First-principles data

ordered Si0.5Ge0.5 in P63mc, +0.5% biaxial strain in the (10-10) plane / GFN1-xTB (tight binding) / mean atomic volume: 23.3 Å3/atom
Cd1 Ti5 in P2/m / OFR2 / mean atomic volume: 17.3 Å3/atom
ordered ZnS0.25Te0.75 in R3m / PET-OMat-S (machine-learned potential) / mean atomic volume: 27.2 Å3/atom
Ga2 Se1 Si1 in I-42d, +0.5% biaxial strain in the (100) plane / PBEsol (remark: without LO-TO splitting) / highest phonon wavenumber at q = 0 (without LO–TO splitting): 401 1/cm
Cs2 Se4 Tl1 V1 in I-42m, -1.5% uniaxial strain along [110] / HSE06 / calculated E_g: 2.57 eV
S1 Te1 W1 in C2/m / r2SCAN (remark: doubtful: it includes the strain energy of another functional's geometry) / ΔH_f: -0.24 eV atom⁻¹
Ca1 Cd2 Cs2 Se4 in C2/m, -3% biaxial strain in the (010) plane, other dimensions held / HSE06 / calculated E_g: 2.50 eV
O4 V1 Y1 in I41/amd / r2SCAN / mean atomic volume: 13.3 Å3/atom; vs lab value: volume = 13.28 Å³/atom (diffraction)
C1 Lu2 N2 O2 in P63/mmc, on the lattice of Y2CN2O2 / r2SCAN (remark: without LO-TO splitting) / highest phonon wavenumber at q = 0 (without LO–TO splitting): 2189 1/cm
Cl2 S1 Sr2 in R-3m / HSE06+D3 / calculated min. direct gap: 5.262 eV
Cs1 H4 K1 Rb2 in P4/mmm, -4.5% biaxial strain in the (001) plane, other dimensions held / N12 (remark: without LO-TO splitting) / highest phonon wavenumber at q = 0 (without LO–TO splitting): 790 1/cm
InGaAl3P5 in Imm2, -1% biaxial strain in the (001) plane / r2SCAN / static dielectric constant κ: 10.4
Ag1 Co4 Sn1 in F-43m / TM / DOS near E_F (about ±0.2 eV): 1.258 states/eV per atom / DOS spin polarization near E_F: -60.09 % / largest local magnetic moment (spin contribution): 1.664 μB
F6 Mn1 Pt1 in R-3 / HSE06 (remark: doubtful: two programs disagree under PBEsol) / cell length a: 5.317 Å / length of lattice vector c: 14.00 Å; vs lab value: a = 5.09, c = 14.23 Å
Cu2 P1 Sr1 in I-4m2 / r2SCAN / phonon-limited in-plane resistivity ρ_ab at 300 K: 70.52 uOhm cm / 300 K lattice-scattering resistivity along c: 57.42 uOhm cm / electron-phonon mass enhancement parameter λ: 0.703 / electron mean free path at 300 K: 3.573 nm
Au4 Fr4 S1 Se3 in Imm2, at 3 GPa / r2SCAN / relative permittivity ε_r (electronic contribution, averaged over directions): 4.882 / polarization-averaged long-wavelength refractive index: 2.210